Computed values

Crystal; Symmetry; Case; Functional; Atomic volume [Å^3/atom]; experimental value
NaAlTe2; I-42d; -; hybrid DFT (HSE06); 34; -
Mn₂CoF₆; #58; -; r2SCAN+U; 13; -
Ag₂GeS₃; #36; -; HSEsol; 22; volume = 22.06 Å³/atom (diffraction)
trigonal Ge₂Sb₂Te₅; -; -; r2SCAN+D4; 30; -
CuFe2O4; C2/c; -; DFT (r2SCAN); 10; -
Li4FeF7; F-43m; -; r2SCAN+U; 12; -
V₁₆Ta₅Zr₃; #156; no spin; DFT (r2SCAN); 15; -
C₂N₄Se₂; #12; -; r2SCAN+D4; 16; -
NH₄VCl₃; #20; -; r2SCAN+rVV10; 13; -
Pb3SnSb2Te4; R-3m; -; r2SCAN+rVV10; 33; -
PbCaSr; #129; -; DFT (r2SCAN); 40; PbCaSr (Pnma): volume = 35.84 Å³/atom (diffraction)
ordered WBr₁.₅Cl₁.₅; #59; -; r2SCAN+U+rVV10; 28; -